DFT results

Crystal	Symmetry	Case	Method	Result	expt.
Cd3PbF8	Pm-3m	-	PBEsol	calculated density 6.887 g/cm³; mean nearest-neighbour distance 2.371 Å; a-axis length 5.517 Å; average distance between Pb and its 8 nearest neighbours 2.473 Å; average distance between Cd and its 8 nearest neighbours 2.362 Å	-
InAlP2	P3m1	-	PBEsol	calculated density 3.710 g/cm³; mean nearest-neighbour distance 2.412 Å; a-axis length 3.999 Å; unit cell dimension c 6.585 Å; average of the 4 shortest interatomic distances from the In site 2.511 Å	-
WVN2	P-6m2	-	PBEsol	calculated density 11.78 g/cm³; mean nearest-neighbour distance 2.104 Å; a-axis length 2.802 Å; unit cell dimension c 5.448 Å; average of the 6 shortest interatomic distances from the W site 2.137 Å	-
wurtzite ZnS	P6_3mc	hexagonal wurtzite as starting point	PBEsol	calculated density 4.203 g/cm³; mean nearest-neighbour distance 2.320 Å; a-axis length 3.783 Å; unit cell dimension c 6.211 Å; min. NN distance for Zn 2.320 Å	density 4.09 g/cm³ (wurtzite 2H, X-ray density), a = 3.82, c = 6.238 Å (wurtzite)
alpha-Ti	P63/mmc	-	PBEsol	calculated density 4.764 g/cm³; mean nearest-neighbour distance 2.839 Å; a-axis length 2.898 Å; unit cell dimension c 4.588 Å; average of the 12 shortest interatomic distances from the Ti site 2.869 Å	density 4.5 g/cm³ (wire), a = 2.95, c = 4.69 Å (hcp, 293 K, derived from rounded cell volume and c/a)
VAlB	Cmcm	-	PBEsol	calculated density 4.560 g/cm³; mean nearest-neighbour distance 2.085 Å; a-axis length 3.061 Å; b 14.11 Å; unit cell dimension c 2.992 Å; average of the 6 shortest interatomic distances from the V site 2.250 Å	-
Ir2CuAl	P4/mmm	-	PBEsol	calculated density 15.15 g/cm³; mean nearest-neighbour distance 2.566 Å; a-axis length 4.191 Å; unit cell dimension c 2.963 Å; average of the 12 shortest interatomic distances from the Ir site 2.699 Å	-
Hf2RuC	P63/mmc	-	PBEsol	calculated density 13.21 g/cm³; mean nearest-neighbour distance 2.388 Å; a-axis length 3.174 Å; unit cell dimension c 13.55 Å; average of the 3 shortest interatomic distances from the Hf site 2.266 Å	-
BaAgSb	P6_3/mmc	-	PBEsol	calculated density 6.699 g/cm³; mean nearest-neighbour distance 3.042 Å; a-axis length 4.796 Å; unit cell dimension c 9.133 Å; average of the 3 shortest interatomic distances from the Sb site 2.769 Å	a = 4.837, c = 9.177 Å (diffraction)
VTa2C3	P-3m1	-	r²SCAN	calculated density 11.87 g/cm³; mean nearest-neighbour distance 2.173 Å; a-axis length 3.107 Å; unit cell dimension c 7.514 Å; average of the 6 shortest interatomic distances from the V site 2.140 Å	-
B2 ZrRu	Pm-3m	under biaxial strain of -3% in the (001) plane	PBEsol	calculated density 9.819 g/cm³; mean nearest-neighbour distance 2.766 Å; shortest center-to-vertex distance in the Zr coordination polyhedron 2.766 Å; maximum distance from Zr to its first-shell neighbors 2.766 Å; out-of-plane strain ε_⊥ for the (001) orientation 2.393 %	-
B4Sb3P	P-43m	-	PBEsol	calculated density 5.659 g/cm³; mean nearest-neighbour distance 2.106 Å; a-axis length 5.052 Å; average distance between P and its 4 nearest neighbours 2.020 Å; average distance between Sb and its 4 nearest neighbours 2.249 Å	-
RuIr3	Pm-3m	-	PBEsol	calculated density 20.27 g/cm³; mean nearest-neighbour distance 2.698 Å; a-axis length 3.815 Å; average distance between Ir and its 12 nearest neighbours 2.698 Å; average distance between Ru and its 12 nearest neighbours 2.698 Å	-
ScAl2N3	P3m1	-	PBEsol	calculated density 3.333 g/cm³; mean nearest-neighbour distance 1.925 Å; a-axis length 3.193 Å; unit cell dimension c 7.953 Å; average of the 4 shortest interatomic distances from the Sc site 2.047 Å	-
LiBeSb	P4/nmm	-	PBEsol	calculated density 4.337 g/cm³; mean nearest-neighbour distance 2.635 Å; a-axis length 4.028 Å; unit cell dimension c 6.500 Å; average of the 4 shortest interatomic distances from the Sb site 2.534 Å	-
TaWN	P3m1	-	PBEsol	calculated density 16.60 g/cm³; mean nearest-neighbour distance 2.128 Å; a-axis length 3.040 Å; unit cell dimension c 4.733 Å; average of the 3 shortest interatomic distances from the Ta site 2.157 Å	-
BN	F-43m	ε_[110] = -2%, uniaxial	PBEsol	calculated density 3.567 g/cm³; mean nearest-neighbour distance 1.545 Å; shortest center-to-vertex distance in the N coordination polyhedron 1.545 Å; maximum distance from N to its first-shell neighbors 1.563 Å; avg. transverse strain ε_T 0.220 %	unstrained BN (zincblende, F-43m): density 3.45 g/cm³ (298 K)
Ru4AlSi3	Im-3m	-	PBEsol	calculated density 8.619 g/cm³; mean nearest-neighbour distance 2.527 Å; a-axis length 5.835 Å; average distance between Al and its 8 nearest neighbours 2.527 Å; average distance between Si and its 8 nearest neighbours 2.527 Å	-
ordered Mg2Sn0.5Si0.5	P4/mmm	-	PBEsol	calculated density 2.908 g/cm³; mean nearest-neighbour distance 2.800 Å; average distance between Si and its 8 nearest neighbours 2.786 Å; average distance between Sn and its 8 nearest neighbours 2.873 Å	-
ordered AlSb0.5P0.5	P-4m2	-	PBEsol	calculated density 3.494 g/cm³; mean nearest-neighbour distance 2.473 Å; average distance between Sb and its 4 nearest neighbours 2.617 Å; average distance between P and its 4 nearest neighbours 2.425 Å	-
Zn4TeS3	P-43m	-	PBEsol	calculated density 4.737 g/cm³; mean nearest-neighbour distance 2.378 Å; a-axis length 5.541 Å; average distance between Te and its 4 nearest neighbours 2.546 Å; average distance between S and its 4 nearest neighbours 2.355 Å	-
TiNbC2	P4/mmm	-	PBEsol	calculated density 6.517 g/cm³; mean nearest-neighbour distance 2.187 Å; a-axis length 3.099 Å; unit cell dimension c 4.373 Å; average of the 6 shortest interatomic distances from the Ti site 2.190 Å	-
metacinnabar (HgS)	-	-	PBEsol	calculated density 7.583 g/cm³; mean nearest-neighbour distance 2.548 Å; a-axis length 5.885 Å; average of the 4 shortest interatomic distances from the Hg site 2.548 Å	density 7.73 g/cm³ (β (black), powder), a = 5.85 Å (zincblende, 300 K)
Ti2HfC2N	I4mm	-	PBEsol	calculated density 8.189 g/cm³; mean nearest-neighbour distance 2.112 Å; a-axis length 3.114 Å; unit cell dimension c 13.06 Å; average of the 6 shortest interatomic distances from the Hf site 2.214 Å	-